| formula | space group | case | functional | remark | result | expt. |
|---|---|---|---|---|---|---|
| Ti₂AgCuGa₂ | P-6m2, #187 | at 12 GPa | r²SCAN | - | mean atomic volume 14 Å³ per atom | - |
| HgHfPd | P4/nmm, #129 | - | PBEsol | without LO-TO splitting | maximum zone-center phonon frequency (no LO-TO splitting) 171 cm^-1 | - |
| ScLiS₂ | R-3m, #166 | - | PET-OMAD-S (machine-learned potential) | - | mean atomic volume 22 Å³ per atom | - |
| Sr₂TaNbO₇ | Cm, #8 | -3% biaxial strain in the (001) plane | r²SCAN | - | distance from Sr to its farthest first-shell neighbor 2.552 Å; ε_zz (z normal to the (001) plane) 4.206 % | - |
| MgSi₂ | R-3m, #166 | - | r²SCAN | - | mean atomic volume 19 Å³ per atom | - |
| PtMn | P4/mmm | - | MVS | doubtful: the run may have ended in a false, metastable or unconverged electronic or spin state | mean density of states in a window of roughly ±0.4 eV centred on E_F 0.331 states/eV per atom; maximum local spin moment 4.114 μ_B | ordered moment = 4.3 μB (powder, for Mn, 295 K, neutron diffraction) |
| CaRu₂GeAs | I4mm, #107 | +1% biaxial strain in the (100) plane, other dimensions held | r2SCAN-L | - | mean density of states in a window of roughly ±0.2 eV centred on E_F 0.555 states/eV per atom; strain energy 2.539 meV/atom; half-trace of the in-plane stress tensor (compression negative) 2.449 GPa | - |
| MgPb₂S₂Se | I4/mmm, #139 | - | SCAN | - | directionally averaged hole effective mass (harmonic mean) 0.399 m_0 | - |